LuAl2GaO6 in R3, rhombohedral by MACE-MPA-0 (machine-learned potential) → lowest optical phonon at the zone centre (negative if imaginary) 156.5 cm⁻¹
HfZrTiN3 in P3m1, trigonal, -1.5% biaxial strain in the (0001) plane by GGA-PBE → calculated band gap 0.0 eV
NaTl in Fd-3m, cubic by GGA-PBEsol (remark: without LO-TO splitting) → highest zone-center phonon 171 cm⁻¹
wurtzite InAs in P63mc by DFT-LDA → lowest optical phonon at the zone centre (negative if imaginary) 37.42 cm⁻¹
Cu3In in P-3m1, trigonal by WC (remark: doubtful) → density of states within about 0.2 eV of the Fermi level 0.302 states/eV per atom
VMoO5 in I4mm, tetragonal by revTPSS → density of states within about 0.2 eV of the Fermi level 0.288 states/eV per atom
WMoSe4 in P-6m2, hexagonal by GLLB-SC → calculated smallest direct gap 1.646 eV; vs experiment: WMoSe4 (alloy, P63/mmc): smallest direct gap = 1.6 eV (80 K, reflectance)
ScSb in Fm-3m, cubic, at 16 GPa by GGA-PBEsol → lattice constant a 5.501 Å, density 6.654 g/cm³, mean distance to the nearest neighbour 2.750 Å, mean distance from the Sb site to its 6 nearest neighbours 2.750 Å
YCd4SbO4 in P4/mmm, tetragonal, at 2.5 GPa by GGA-PBE → lattice constant a 4.706 Å, lattice constant c 8.082 Å, density 6.720 g/cm³, mean distance to the nearest neighbour 2.326 Å, shortest distance from Sb to its first shell of neighbours 2.941 Å, longest distance from Sb to its first shell of neighbours 2.941 Å
ZrTi7Si8 in Amm2 by GGA-PBEsol → lattice constant a 3.636 Å, lattice constant b 14.95 Å, lattice constant c 8.671 Å, density 4.586 g/cm³, mean distance to the nearest neighbour 2.593 Å, shortest distance from Si to its first shell of neighbours 2.536 Å
SrLaCoO4 in Cmcm by PET-OMat-S (machine-learned potential) → volume 13 Å³ per atom
CdGeAs2 in Aem2, orthorhombic, -0.8% biaxial strain in the (100) plane by PET-MAD-S 1.6 (machine-learned potential) → energy relative to the unstrained cell 1.049 meV/atom, mean in-plane stress, positive in tension -0.852 GPa
Pb3ZrTi2O9 in Pm, monoclinic, +0.8% biaxial strain in the (010) plane by GGA-PBE (remark: doubtful) → hole mass (harmonic mean over directions) 0.624 m_e
rutile-type SiO2, at 5 GPa by GGA-PBEsol (remark: without LO-TO splitting) → highest zone-center phonon 947 cm⁻¹; vs experiment: SiO2 (rutile (stishovite), P42/mnm) at ambient pressure: highest zone-centre phonon = 967 cm⁻¹ (Raman scattering)
Pb2HfTiO6 in P4mm, tetragonal by GGA-PBE (remark: without LO-TO splitting) → highest zone-center phonon 747 cm⁻¹
TiTaC2 in Pmmn, orthorhombic, +2.4% uniaxial strain along [100], other dimensions held by r²SCAN → mean distance to the nearest neighbour 2.203 Å, shortest distance from Ta to its first shell of neighbours 2.203 Å, longest distance from Ta to its first shell of neighbours 2.252 Å
rutile-type ZrO2, +3.6% biaxial strain in the (001) plane by rigid-ion Morse (force field) → lowest optical phonon at the zone centre (negative if imaginary) 193.2 cm⁻¹
2H-SnS2, -2.4% biaxial strain in the (0001) plane by DFT-LDA → energy relative to the unstrained cell 12.82 meV/atom, mean in-plane stress, positive in tension -4.078 GPa
Cd4S3Se in Cm, monoclinic, -4.5% biaxial strain in the (001) plane by GGA-PBE → volume 26 Å³ per atom
Hg4SSeTe2 in Pmm2, orthorhombic by GGA-PBE → lattice constant a 4.123 Å, lattice constant b 6.018 Å, lattice constant c 8.414 Å, density 9.295 g/cm³, mean distance to the nearest neighbour 2.857 Å
GePb2O6 in C222 by r2SCAN0 → calculated smallest direct gap 3.013 eV
TiO2 in P3221, trigonal, +2.4% biaxial strain in the (11-20) plane, other dimensions held by GGA-PBEsol → energy relative to the unstrained cell 11.24 meV/atom, mean in-plane stress, positive in tension 4.019 GPa
Ru4Ge3Pb in R3, rhombohedral by PET-OMat-S (machine-learned potential) (remark: without LO-TO splitting) → highest zone-center phonon 263 cm⁻¹
Mg3Pb5S7Se in R3m, rhombohedral by GGA-PBEsol → volume 23 Å³ per atom
TiNb3CN3 in P4/mmm by GGA-PBEsol (remark: doubtful: the k-mesh, or the interpolation on it, may be too coarse) → density of states within about 0.2 eV of the Fermi level 0.490 states/eV per atom
GaAlN2 in P3m1, trigonal, -1.5% biaxial strain in the (0001) plane, other dimensions held by GGA-PBE → electron effective mass 0.27 electron masses
As3Ga3N4Sb2 in P3m1, trigonal, at 3 GPa by r2SCAN+rVV10 → density of states within about 0.4 eV of the Fermi level 0.319 states/eV per atom
AlTaO4 in P2/c by GGA-PBEsol (remark: without LO-TO splitting) → highest zone-center phonon 845 cm⁻¹
hexagonal CdSe, +1.5% biaxial strain in the (0001) plane, other dimensions held by Stillinger-Weber (force field) → energy relative to the unstrained cell 4.942 meV/atom, mean in-plane stress, positive in tension 1.861 GPa
LaTiPt2 in Fm-3m by r²SCAN (remark: not the ground state) → formation energy -0.7 eV per atom
NiPt3Si4 in Pm, monoclinic, +1.2% biaxial strain in the (001) plane by MACE-MPA-0 (machine-learned potential) → energy relative to the unstrained cell 3.049 meV/atom, mean in-plane stress, positive in tension 2.761 GPa
In3Ga2P4As in R3m by GGA-PBE → lattice constant a 4.122 Å, lattice constant c 50.53 Å, density 4.575 g/cm³, mean distance to the nearest neighbour 2.472 Å, shortest distance from As to its first shell of neighbours 2.514 Å, longest distance from As to its first shell of neighbours 2.670 Å